Computed values

crystal  space group  case  measured  method  remark  result
VHfI6  P-31m, no. 162  -  -  revPBE0  not the ground state  maximum site-projected spin moment 2.606 μ_B
Ag4SrBaS4  C2/m, no. 12  -  -  HSE06 hybrid DFT  -  mean nearest-neighbour (NN) distance of strontium for a coordination number of 6 3.043 Å; mean nearest-neighbour (NN) distance of barium for a coordination number of 6 3.096 Å
MgTlSbCl6  P312  -  -  rMS-RPBEl  doubtful  effective mass of electrons 1.13 m₀
Fe2Mn4Si5Ge  Imm2, no. 44  -  -  PBEsol+DMFT  -  max. long-lived d moment (PM state) 1.493 μ_B; largest unscreened (instantaneous) d-shell local moment 2.327 μ_B
AlGa2N2As  Imm2, no. 44  -  -  r2SCAN meta-GGA  -  ΔE_f -0.53 eV per atom
Pd4ZnSr  Cmmm, no. 65  -  -  HSE06 hybrid DFT  -  V/N 18.5 A^3/atom
BaOBr  C2/m, no. 12  -  -  HSE06+D3  doubtful: two programs disagree under rVV10  calculated min. direct gap 4.407 eV
TaSi3Ge4  R3m  -  -  HSE06 hybrid DFT  -  D(E) averaged from about 0.2 eV below to about 0.2 eV above E_F 0.368 states/eV per atom
hcp indium metal  -  starting from the Cmcm structure  In (I4/mmm): volume 26.02 Å³/atom (diffraction)  PET-OMAD-S (machine-learned potential)  -  V/N 25.7 A^3/atom
KRbLaBiSe4  P2/m  -  -  r2SCAN meta-GGA  -  ΔE_f -1.50 eV per atom
GaMnSi  I4/mmm, no. 139  (001) biaxial strain, ε = -2%  -  SevenNet-0 (machine-learned potential)  doubtful: it relaxed to a cell whose proportions differ from the given one's by over 8%  ΔE vs. the undeformed cell 5.886 meV/atom; direction-averaged in-plane stress σ_ip (positive for tension) -3.686 GPa
V5RhSi2  P-4m2  -  -  GGA-PBEsol  -  intrinsic resistivity at 300 K 37.9 μΩ-cm
Mg2H2O3  P-3m1  -2% uniaxial strain along [11-20]  -  PET-OMAD-S+D3(BJ) (machine-learned potential)  -  ΔE vs. the undeformed cell 2.110 meV/atom; uniaxial stress (tension positive) -4.172 GPa
MoPt  Pmma  -0.5% uniaxial strain along [001]  -  PET-MAD-S 1.6 (machine-learned potential)  without LO-TO splitting  highest optical phonon frequency at Γ 219 cm^-1
ScTiPd4Al2  P4/mmm  -  -  r2SCAN meta-GGA  -  V/N 15.5 A^3/atom
Hg2Mg2Se3Te  R3m, no. 160  -  -  PET-OMAD-S (machine-learned potential)  -  K_0 44 GPa
Al4AsS3  I4/mmm, no. 139  under uniaxial strain of +3.6% in the [001] direction, other dimensions fixed  -  HSE06 hybrid DFT  -  D(E) averaged from about 0.2 eV below to about 0.2 eV above E_F 0.293 states/eV per atom; ΔE vs. the undeformed cell 9.141 meV/atom; uniaxial stress (tension positive) 4.189 GPa
WRuAg2  I-4m2  -  -  r2SCAN meta-GGA  -  volumetric mass density 13.44 g cm⁻³; average nearest-neighbor distance 2.780 Å; cell parameter a 4.005 Å; c-axis lattice parameter 7.716 Å; mean bond length between the Ag site and its 12 nearest neighbours 2.798 Å
orthorhombic CZSiS  -  under uniaxial strain of +2.25% in the [001] direction, other dimensions fixed  unstrained Cu2ZnSiS4 (wurtz-stannite, Pmn21): smallest direct gap 3.48 eV (single crystal, E parallel to c, extrapolated to 0 K, piezoreflectance)  GGA-PBEsol  -  calculated min. direct gap 1.234 eV
Si5GeS12  C2, no. 5  -  -  GGA-PBEsol  -  ΔE_f -0.63 eV per atom
ordered Sn0.6Ge0.4  Imm2, no. 44  -  -  r2SCAN meta-GGA  -  longest Sn bond length in the first coordination shell 2.798 Å
Nb2Ba2Se2OF2  I4/mmm, no. 139  -  -  r2SCAN meta-GGA  -  ΔE_f -2.44 eV per atom
Ni5V  P-1, no. 2  -  -  MS1  -  calculated energy band gap 0.00 eV
TiRhCuGa  F-43m  -  -  HSE06 hybrid DFT  without LO-TO splitting  highest optical phonon frequency at Γ 246 cm^-1
AgAlTe2  P-4m2  -  AgAlTe2 (I-42d): band gap 2.27 eV  WC+SOC  -  calculated min. direct gap 0.296 eV
Zn2Ru2YC  P4/mmm, no. 123  -  -  SevenNet-0 (machine-learned potential)  -  K_0 146 GPa
Bi2Sn2O7 (bismuth tin oxide)  C2/m, no. 12  -  Bi2Sn2O7 (phase not stated): optical gap 2.75 eV (Tauc plot, hydrothermal powder, UV-vis diffuse reflectance)  HLE17  -  calculated energy band gap 2.37 eV
PtNi  R-3m, no. 166  (10-10) biaxial strain, ε = +0.75%  unstrained Ni0.5Pt0.5 (alloy, Fm-3m): ordered moment 0.28 μB (for Ni, magnetic diffuse neutron scattering)  DFT-LDA  -  D(E) averaged from about 0.2 eV below to about 0.2 eV above E_F 1.633 states/eV per atom; average Fermi velocity 3.112 10⁵ m/s; spin polarization around the Fermi energy -66.26 %; maximum site-projected spin moment 0.755 μ_B
Mn5As  Cmmm  -  -  LDA+SOC  -  D(E) averaged from about 0.2 eV below to about 0.2 eV above E_F 1.030 states/eV per atom; maximum site-projected spin moment 2.185 μ_B; maximum absolute m_orb over all atomic sites 0.013 μ_B
Mg3GeO  Pm-3m, no. 221  -  -  r2SCAN meta-GGA  -  frequency of the lowest Γ-point optical mode (negative values denote imaginary frequencies) 159.4 cm^-1
orthorhombic platinum monosilicide  Pnma, no. 62  +2% strain applied along the [001] axis  -  r2SCAN meta-GGA  -  longest Si bond length in the first coordination shell 2.854 Å; strain averaged over the two transverse directions -0.663 %
InCuPtTi  F-43m, no. 216  -  -  GGA-PBEsol  -  elastic modulus C44 82.24 GPa; ν_H 0.414